PBEsol gives CsSr3Pd8Ge2As6 (space group P4/mmm) a cell volume per atom of 20.8 Å^3/atom.
r2SCAN predicts that a Ca3PtO6(21-34) slab (space group R-3) has a workfunction of 4.87 eV.
r2SCAN predicts that an Ag7MnO12(331) slab (space group F-43m) (no spin) has a surface energy σ of 0.69 J/m^2.
r2SCAN gives a β-NaFeO2-type MgSiN2(010) slab (remark: on (010), C next to Mg, H to N) a r2SCAN dissociative adsorption energy of CH4 (adjacent fragments) of 0.31 eV.
HSE06 predicts that Ca2Si5N8 (space group P21) has a cell volume per atom of 11.7 Å^3/atom.
DD-r2SCANH with spin-orbit coupling predicts that Mg3Nb4O12F2 (space group C2/c) has a computed Eg of 6.24 eV.
r2SCAN gives a Tl2Si2Se5(110) slab (space group Cmcm) a surface energy σ of 0.10 J/m^2.
r2SCAN gives MgPt2Sn3 (space group P-4m2) a formation enthalpy of -0.61 eV/atom.
HSE06 gives Ba2MgS3 (space group Pnma) a computed minimum direct energy gap of 3.24 eV and a computed band gap with SOC of 3.21 eV.
r2SCAN gives Zr3O3N2 (space group P-1) a formation enthalpy of -2.87 eV/atom.
r2SCAN predicts that Mn4Sn3 (space group Pnma) has a maximum local magnetic moment of 3.85 Bohr magnetons, a magnetisation μ0M of 1.24 T, an abs((N_↑ − N_↓)/(N_↑ + N_↓)) at EF of 30 % and an energy by which FM order is favored over the best competing order of 19 meV per magnetic atom.
r2SCAN predicts that the (10-14) surface of Mg3B2O2 (space group R-3m) has a surface energy σ of 1.48 J/m^2.
r2SCAN gives W2Ni3Si (space group R-3m) a cell volume per atom of 12.0 Å^3/atom.
r2SCAN predicts that a Zr3Au4Sn4(110) slab (space group P-43m) has a workfunction of 4.04 eV.
r2SCAN+rVV10 gives Sr8Sb5Br (space group I-4) a bulk modulus of 34 GPa.
r2SCAN predicts that Ta8Pt2C7 (space group R-3m) has a cell volume per atom of 12.2 Å^3/atom.
In experiments on Sr2Ta2O7 (Cmc21), the volume is 13.84 Å³/atom (diffraction). r2SCAN gives Sr2Ta2O7 (space group Pnnm) a cell volume per atom of 14.4 Å^3/atom.
r2SCAN+rVV10 predicts that a BiW2O7(001) slab (space group I4/mmm) has a workfunction of 6.28 eV.
HSE06 predicts that Ba3VSe5 (space group P-3c1) has a computed minimum direct energy gap of 0.59 eV.
LDA gives an ordered NiGe0.5Si0.5(111) slab (space group Pmn21) (no spin) a surface energy σ of 1.88 J/m^2.
r2SCAN predicts that Na2BeO2 (space group Ibam) has a net magnetic moment μ of 0.00 μ_B/atom.
r2SCAN+U predicts that CuNi4O5 (space group C2/m) has a cell volume per atom of 9.2 Å^3/atom.
r2SCAN, from the Fermi surface predicts that TaV3Ru6 (space group P21/m) has a mean intraband plasma frequency of 2.62 eV.
r2SCAN gives Pr2Co3Ge5 (space group Ibam) a cell volume per atom of 17.1 Å^3/atom.